Simulation summary

Nb$_{2}$RuPd$_{5}$ (space group Pbam)
functional: r2SCAN meta-GGA
mean density of states in a window of roughly ±0.4 eV centred on E$_{F}$: 0.598 states/eV per atom

NbS (space group P3m1), Li-on-Nb substitution, site fraction 1/18
functional: r2SCAN+rVV10
mean density of states in a window of roughly ±0.4 eV centred on E$_{F}$: 0.534 states/eV per atom

NbSn$_{5}$ (space group Pmma), neutral vacant Sn site (8-fold site), cell size N$_{atoms}$ = 24
functional: HSE12s
mean density of states in a window of roughly ±0.4 eV centred on E$_{F}$: 0.418 states/eV per atom

ScRhCu$_{4}$ (space group F$\bar{4}$3m), Hf-on-Sc substitution, site fraction 1/4
functional: HSE06 hybrid DFT
mean density of states in a window of roughly ±0.4 eV centred on E$_{F}$: 0.508 states/eV per atom

Y$_{8}$Ge$_{3}$Se$_{5}$ (space group R$\bar{3}$m)
functional: DFT (PBEsol)
mean density of states in a window of roughly ±0.4 eV centred on E$_{F}$: 0.268 states/eV per atom

Mg$_{2}$PtPd (space group Cmmm), neutral vacant Pt site, cell size N$_{atoms}$ = 32
functional: r2SCAN+SOC
mean density of states in a window of roughly ±0.4 eV centred on E$_{F}$: 0.257 states/eV per atom

V5S8 (space group C2/m)
functional: SOGGA11
mean density of states in a window of roughly ±0.4 eV centred on E$_{F}$: 0.842 states/eV per atom
spin polarisation near the Fermi level: 12.29 %
maximum local spin moment: 1.567 Bohr magnetons
experiment: ordered moment 1.5 μB (for V, neutron diffraction)

Cr4Ga (space group I4/m)
functional: HSE06 hybrid DFT
remark: doubtful: the average over energy may be far from the value at the Fermi level itself, and can even change the other way
mean density of states in a window of roughly ±0.4 eV centred on E$_{F}$: 0.426 states/eV per atom

Ru$_{2}$PtAl$_{3}$ (space group Cmmm), neutral vacant Ru site, cell size N$_{atoms}$ = 24
functional: vdW-DF2
mean density of states in a window of roughly ±0.4 eV centred on E$_{F}$: 0.300 states/eV per atom

Ti$_{5}$TaAl$_{6}$ (space group Cmmm), Zr-on-Ti substitution (next to 8 Al, 1 Ta and 3 Ti), site fraction 1/15
functional: DFT-LDA
mean density of states in a window of roughly ±0.4 eV centred on E$_{F}$: 0.810 states/eV per atom

SrCu2SnSb2 (space group P-3m1)
functional: r2SCAN+SOC
mean density of states in a window of roughly ±0.4 eV centred on E$_{F}$: 0.176 states/eV per atom

MgTiNi$_{4}$ (space group F$\bar{4}$3m)
functional: optB88-vdW
mean density of states in a window of roughly ±0.4 eV centred on E$_{F}$: 0.837 states/eV per atom

Y$_{3}$Ni$_{6}$Al$_{2}$ (space group Im$\bar{3}$m), La-on-Y substitution, site fraction 1/12
functional: GAM
mean density of states in a window of roughly ±0.4 eV centred on E$_{F}$: 0.663 states/eV per atom

Ti$_{2}$Ag (space group I4/mmm), Fe-on-Ti substitution, site fraction 1/18
functional: r2SCAN meta-GGA
mean density of states in a window of roughly ±0.4 eV centred on E$_{F}$: 0.722 states/eV per atom
spin polarisation near the Fermi level: 0.27 %
net magnetic moment of the simulation cell (spin only): 4.551 Bohr magnetons
maximum local spin moment: 3.151 Bohr magnetons

ordered SnS$_{1.25}$Te$_{0.75}$ (space group P3m1), Sb-on-S substitution (site 4 of 5), site fraction 1/15
functional: HSEsol
mean density of states in a window of roughly ±0.4 eV centred on E$_{F}$: 0.255 states/eV per atom

Pt$_{7}$Cu (space group Fm$\bar{3}$m), Rh-on-Pt substitution (next to 12 Pt), site fraction 1/28
functional: HSE06 hybrid DFT
mean density of states in a window of roughly ±0.4 eV centred on E$_{F}$: 0.856 states/eV per atom